[DFT-LDA] chalcopyrite CuInSe2 (I-42d), (110) surface, 6.1 Å film: calculated direct gap Eg,dir = 0.914 eV; vs observed: bulk CuInSe2 (chalcopyrite, I-42d): band gap 1.04 eV (single crystal, 300 K, spectroscopic ellipsometry)
[optB88-vdW] W2Mo5, (001) film, about 10 Å thick ({411} on the underlying cubic axes): electronic density of states near the Fermi level (within about 0.2 eV) = 0.888 states/eV per atom
[GGA-PBEsol] MgCdCr4Se8 (F-43m, #216): formation energy = -0.59 eV per atom
[LAK] SrLiAl (P63/mmc, #194) (remark: doubtful): electronic density of states near the Fermi level (within about 0.4 eV) = 0.633 states/eV per atom
[SevenNet-0 (machine-learned potential)] ordered Hf0.5Ti0.5N (Pmmn, #59): lowest zone-center optical phonon frequency (negative if imaginary) = 91.53 cm-1
[GGA-PBE] RuNiAl2 (P4/mmm, #123), (110) slab, 10.5 Å thick film: electronic density of states near the Fermi level (within about 0.2 eV) = 0.557 states/eV per atom
[GGA-PBEsol] BaLaCuBO5 (P4bm, #100): volume per atom = 12.7 Å3/atom; vs observed: volume 12.96 Å³/atom (diffraction)
[PBE+D3(BJ)] TlGaSeTe (P-6m2), As substituting for Te, 1 in 8: calculated energy separation between the highest filled and lowest empty states = 0.000 eV
[PBE0@PBE] B1 strontium selenide, (110) slab, 8.8 Å thick film: calculated direct gap Eg,dir = 3.474 eV; vs observed: bulk SrSe (NaCl type, Fm-3m): smallest direct gap 4.47 eV (single crystal, 2 K, direct gap at X point)
[GGA-PBEsol] Sn7S2Se5 (C2/m, #12): lattice constant a = 18.18 Å, unit cell dimension b = 4.173 Å, lattice constant c = 10.17 Å, D_calc = 5.984 g cm⁻³, average nearest-neighbor distance = 2.917 Å, β (conventional cell) = 111.9 deg
[HSE06@PBE] β-gallium oxide, (100) slab, 11.9 Å thick film: IP = 8.39 eV
[PBEsol+D3] Ga2CS (R3m, #160), Se_S, 1/7 substitution (remark: doubtful: it includes the strain energy of another functional's geometry): ΔE_sub = 0.66 eV
[PBE+D3(BJ)] InGaAl6As8 (P1, #1) (remark: doubtful: it includes the strain energy of another functional's geometry): formation energy = -0.36 eV per atom
[GGA-PBEsol] L12 Pd3Fe (Pm-3m): lattice constant a = 3.832 Å; vs observed: a = 3.851 Å (cP4, L1_2 type)
[GGA-PBEsol] fluorite-type AuGa2, (111) slab, 3.5 Å thick film: surface energy per unit area = 0.68 J/m2
[optB88-vdW] TaMoSe4 (Cm, #8), nanosheet, 1-layer slab: formation energy = -0.65 eV per atom